Calculated properties

| compound | symmetry | case | method | remark | result | experiment |
|---|---|---|---|---|---|---|
| CaCrO4 (calcium chromate) | I4_1/amd, #141 | - | r2SCAN+rVV10 | - | net magnetization 0.00 μB/atom | - |
| perovskite-type Rh3ScB | - | - | r²SCAN | - | mass density 8.84 g/cm^3; energy relative to the most stable decomposition products -30 meV per atom; cohesive energy of the solid 6.11 eV atom⁻¹; total DOS at the Fermi energy 0.68 per eV per atom | - |
| Sc3SbTe2 | Cmcm, #63 | (311) facet | r2SCAN+rVV10 | - | work function φ 3.02 eV | - |
| Bi2ZnSr | I4/mmm, #139 | copper in an interstitial position | r2SCAN+rVV10 | - | binding energy Eb of one inserted Cu atom -0.21 eV; lattice volume expansion due to a single copper interstitial 7.3 Å^3; change in total magnetic moment of the cell on adding one Cu atom 0.00 Bohr magnetons | - |
| MnP-type chromium arsenide | - | spin-restricted | r²SCAN | - | volume per atom 13.9 Å3/atom | CrAs (Pnma): volume = 15.57 Å³/atom (diffraction) |
| Mg6CdHfB6O18 | R-3, #148 | - | r²SCAN | - | enthalpy of formation -2.74 eV atom⁻¹ | - |
| VMn7Li16Te8O48 | R3, #146 | - | r2SCAN+U | - | mass density 5.14 g/cm^3; energy relative to the most stable decomposition products 70 meV per atom | - |
| ε-silver vanadium oxide | C2/m, #12 | (001) facet, against: InP | r²SCAN | from the mean of two faces 0.7 eV apart | depth of the valence band maximum below the vacuum level in semilocal DFT 6.74 eV; χ (semilocal DFT) 5.68 eV | - |
| Rh4Mg4La3 | Immm, #71 | - | r²SCAN | - | mass density 6.47 g/cm^3; energy relative to the most stable decomposition products 43 meV per atom; cohesive energy of the solid 4.23 eV atom⁻¹; total DOS at the Fermi energy 0.42 per eV per atom | - |
| Ti3AlC2 | P63/mmc | (0001) surface | r²SCAN | - | surface energy per unit area 2.12 J/m2 | - |
| RuYB2 | Pnma, #62 | - | r²SCAN | - | elongation of the Wulff shape 1.09; flatness of the crystal's equilibrium form 1.081; dominant facet family's share of the equilibrium crystal shape (ECS) area 25 %; Wulff-shape surface energy Σγ_hkl A_hkl/ΣA_hkl 1.99 J/m2; formation energy at a particle size of 5 nm -0.454 eV atom⁻¹; sphericity of the equilibrium crystal shape 0.95 | - |
| Ba2MgB2O6 | R-3m, #166 | - | HSE06 | - | theoretical E_gap 6.55 eV | - |
| Cd4BeTe5 | P3m1 | - | HSE06 | - | theoretical E_gap 1.66 eV | - |
| ZnS2O6F2 | P-3, #147 | - | r2SCAN+rVV10 | - | theoretical E_gap 5.91 eV | - |
| Mn2Ni | Pnma | - | r2SCAN+rVV10 | - | volume per atom 12.4 Å3/atom | - |
| ZnMn3La2Ge4 | P-4m2, #115 | - | r²SCAN | - | elongation of the Wulff shape 1; flatness of the crystal's equilibrium form 1.37; dominant facet family's share of the equilibrium crystal shape (ECS) area 75 %; Wulff-shape surface energy Σγ_hkl A_hkl/ΣA_hkl 1.005 J/m2; formation energy at a particle size of 5 nm -0.459 eV atom⁻¹; sphericity of the equilibrium crystal shape 0.88 | - |
| C6H12O8·H2O | P-1 | - | r2SCAN+rVV10 | - | mass density 1.82 g/cm^3; energy relative to the most stable decomposition products 174 meV per atom; cohesive energy of the solid 4.35 eV atom⁻¹ | - |
| PdBa3As2 | R-3m, #166 | (01-12) facet | r²SCAN | - | surface energy per unit area 0.48 J/m2 | - |
| Al4RhCeSi2 | P4/mmm, #123 | - | r²SCAN | - | elongation of the Wulff shape 1; flatness of the crystal's equilibrium form 1.344; Wulff-shape surface energy Σγ_hkl A_hkl/ΣA_hkl 1.17 J/m2; formation energy at a particle size of 5 nm -0.499 eV atom⁻¹; sphericity of the equilibrium crystal shape 0.93 | - |
| GdCuZn2 | Cmcm | - | r²SCAN | - | mass density 8.35 g/cm^3; energy relative to the most stable decomposition products 15 meV per atom; cohesive energy of the solid 3.04 eV atom⁻¹; total DOS at the Fermi energy 0.49 per eV per atom | - |
| Al3Ca | P6_3/mmc, #194 | - | r2SCAN, from the Fermi surface | - | ⟨ωp⟩ 5.94 eV | - |
| Nb6Li5O18 | P1, #1 | (1-10) facet | r²SCAN | may be polar | surface energy per unit area 0.92 J/m2 | - |
| Al2NiY | Cmcm, #63 | (041) facet, spin-restricted | PBEsol | - | work function φ 3.77 eV | - |
| Sc2GeTe4 | C2/m, #12 | - | HSE06 | - | theoretical Eg (direct) 1.24 eV; theoretical SOC-corrected band gap 0.65 eV | - |
| Sr5Tl3 | I4/mcm | - | r²SCAN | - | mean formation energy of a set of vacancies 0.81 eV | - |
| Zn5Rh6Mn | Cmmm, #65 | (131) facet | r²SCAN | - | surface energy per unit area 2.15 J/m2 | - |
| GdI3 | C2/m | - | HSE06 | - | theoretical E_gap 3.50 eV | - |
| RhNi2B | Pnma, #62 | - | r²SCAN | - | mass density 9.56 g/cm^3; energy relative to the most stable decomposition products 1 meV per atom; cohesive energy of the solid 5.47 eV atom⁻¹; total DOS at the Fermi energy 0.89 per eV per atom | - |
| KAlMo2O8 (potassium aluminum molybdate) | P-3m1, #164 | (0001) facet | r2SCAN+rVV10 | - | χ (semilocal DFT) 2.37 eV; depth of the valence band maximum below the vacuum level in semilocal DFT 6.71 eV | - |
| Sr2O2F2 | C2/m, #12 | (001) facet | r2SCAN+rVV10 | - | ionization potential 4.86 eV | - |
| Mo2LiO4 | Imma, #74 | element: O, face: (0 0 1) | r2SCAN+U | - | energy to create one oxygen vacancy on a crystal facet 4.41 eV | - |
| BaSn3O4 | P-62c | - | r²SCAN | - | hydrogenic donor binding energy 62.8 meV; aB* of a hydrogen-like donor 9.1 Å; ε_static (point-charge screening) 12.6 | - |